Computed values

SrMgAg4Sn2 (space group R-3m, #166) | r²SCAN | mean atomic volume 22 Å³ per atom
chromic phosphate (space group Cmcm, #63), at 15 GPa | MACE-MPA-0 (machine-learned potential) | mean atomic volume 10 Å³ per atom; vs measured: CrPO4 (Imma) at ambient pressure: volume = 11.74 Å³/atom (diffraction)
ZrTi2PdNi3P4 (space group Pm), +1.5% biaxial strain in the (001) plane | GGA-PBEsol | mean atomic volume 14 Å³ per atom
Mg3CuTi4N8 (space group P1) | PET-MAD-S 1.6 (machine-learned potential) | mean atomic volume 11 Å³ per atom
HfMo2N2 (space group Immm, #71) | r2SCAN+SOC | mean atomic volume 12 Å³ per atom
LiVPtZn (space group F-43m, #216) | HSE | mean atomic volume 13 Å³ per atom
V2Co3Ni3 (space group Pmmm, #47) | PET-OMat-S (machine-learned potential) | mean atomic volume 11 Å³ per atom
Cr2TaHfC4 (space group P2/m) | MACE-MPA-0 (machine-learned potential) (remark: not the ground state) | mean atomic volume 10 Å³ per atom